Crystal	Symmetry	System	Functional	Remark	Result	experiment
InNaSe₂	R3̄m	-	HSE06+D3	-	energy of formation -0.99 eV per atom	-
spinel zinc cobaltite	-	-	revPBE	the highest polar mode's	TO phonon at Γ 596 cm⁻¹	-
CdEuGeSe₄	Ama2	-	optB88-vdW	-	volume 27.4 Å³ per atom	-
bismuth-I	-	-	revPBE	-	lattice constant a 4.595 Å; lattice constant c 12.598 Å	a = 4.55, c = 11.862 Å (rhombohedral)
orthorhombic germanium monosulfide	Pnma	-	SCAN	-	lattice constant a 10.701 Å; lattice constant b 3.610 Å; lattice constant c 4.493 Å	a = 10.44, b = 3.65, c = 4.3 Å (diffraction, on the paper's own axes)
cubic potassium tantalum oxide	-	-	r²SCAN0	-	electronic permittivity 4.28	electronic permittivity 4.592
alpha-cesium chloride	-	-	DFT-r2SCAN	-	isotropic shear modulus 10.8 GPa; isotropic Young's modulus 27.0 GPa; isotropic Poisson's ratio 0.255; elastic constant C11 37.1 GPa; elastic constant C12 9.0 GPa; elastic constant C13 9.0 GPa	shear modulus 10 GPa (cubic, 293 K, polycrystal average from single-crystal data), Young's modulus 25 GPa, Poisson's ratio 0.264 (isotropic value compiled from measured elastic data), C11 36.4 GPa (cesium chloride), C12 8.82 GPa (CsCl type, single crystal, 298 K)
Nb₂CuTl₃Se₁₂	P2₁/c	-	DFT-r2SCAN	-	volume 27.8 Å³ per atom	volume 26.09 Å³/atom (175 K, diffraction)
3R-copper gallium oxide	-	-	r²SCANh	-	computed least direct gap 3.35 eV	CuGaO2 (Pna21): band gap 1.47 eV (powder, diffuse reflectance absorption edge)
Al2W3O12	Pbcn	-	PBE0	-	volume 15.6 Å³ per atom	-
caesium metavanadate	Pbcm	single point on the r2SCAN geometry	r²SCAN with independent particles and HSE06's gap, where absorption reaches 1 per μm	-	computed optical gap 4.76 eV	band gap 3.1 eV (powder, 295 K, diffuse reflectance)
double perovskite barium magnesium tungstate	Fm3̄m	-	SCAN	without LO-TO splitting	top optical phonon 816 cm⁻¹	highest zone-centre phonon 812 cm⁻¹ (powder, Raman)